Computed values

Compound, Method, Volume [Å³/atom], experimental value
orthorhombic GdAlO3, vdW-DF2, 11.1, "volume 10.38 Å³/atom (295 K, diffraction)"